First-principles data

tetragonal Co6SiSb (space group No. 123) / PBEsol / cell volume per atom: 11.1 Å³ per atom
tetragonal CoInAlSe4 (space group No. 82) / SevenNet-0 (machine-learned potential) / cell volume per atom: 26.0 Å³ per atom
tetragonal ordered LaP0.5As0.5 (space group No. 123) / r²SCAN+D4 / cell volume per atom: 28.6 Å³ per atom
orthorhombic UTcC2 (space group No. 62) / r2SCAN / cell volume per atom: 12.1 Å³ per atom
rhombohedral CaRuPb2O6 (space group No. 148), R-3 order with 50% unlike pairs / r2SCAN / cell volume per atom: 13.9 Å³ per atom
trigonal ZrHfGaC (space group No. 156) / r²SCAN+rVV10 / cell volume per atom: 16.5 Å³ per atom
tetragonal Ti3MoAl2 (space group No. 123), at 4 GPa / PBEsol / cell volume per atom: 15.3 Å³ per atom
tetragonal Ba4PBiS (space group No. 107) / PBEsol / cell volume per atom: 39.8 Å³ per atom
tetragonal Sr2TiPtO6 (space group No. 87) / PBEsol / cell volume per atom: 12.0 Å³ per atom
tetragonal Lu5Ru4In (space group No. 123) / HSEsol+SOC / cell volume per atom: 19.1 Å³ per atom
monoclinic C3H6O (space group No. 14), at 1.5 GPa / r²SCAN+rVV10 / cell volume per atom: 7.3 Å³ per atom; vs experimental value: C3H6O (P21/c) at ambient pressure: volume 8.91 Å³/atom (100 K, diffraction)
trigonal CoCu (space group No. 164), at 10 GPa / PET-OMat-S (machine-learned potential) / cell volume per atom: 10.7 Å³ per atom
tetragonal Mn8Ge (space group No. 139), +0.8% biaxial strain in the (001) plane / HSEsol / cell volume per atom: 10.4 Å³ per atom
ZnB2GeO6 (space group R-3) / MACE-MPA-0 (machine-learned potential) / cell volume per atom: 9.1 Å³ per atom
tetragonal PtRhNiAl3 (space group No. 139) / PET-OMAD-S (machine-learned potential) / cell volume per atom: 13.0 Å³ per atom
V2WSi6 (space group C222), +2% uniaxial strain along [001] / r²SCAN+SOC / cell volume per atom: 13.0 Å³ per atom
orthorhombic SrAuIn (space group No. 62) / r2SCAN / cell volume per atom: 26.3 Å³ per atom
Ti3Au3Zn3Al2Ga (space group P-1), P-1 order with 44% unlike pairs / r2SCAN / cell volume per atom: 15.6 Å³ per atom
trigonal Ba3Au2Zn2P4 (space group No. 164), -3% biaxial strain in the (0001) plane / r2SCAN / cell volume per atom: 23.5 Å³ per atom
hexagonal Cd3N (space group No. 187) / PBEsol / cell volume per atom: 17.5 Å³ per atom
KNbO3 (space group Amm2) / HSE06 / cell volume per atom: 13.0 Å³ per atom; vs experimental value: volume 12.94 Å³/atom (diffraction)
Mg2PtAl (space group P63/mmc) / TPSS / cell volume per atom: 17.9 Å³ per atom
monoclinic MoSbBi (space group No. 12) / rev-vdW-DF2 (remark: doubtful: it relaxed to a cell whose proportions differ from the given one's by over 8%) / cell volume per atom: 25.1 Å³ per atom
rhombohedral BaNiCu2 (space group No. 160) / PET-OMat-S (machine-learned potential) / cell volume per atom: 21.0 Å³ per atom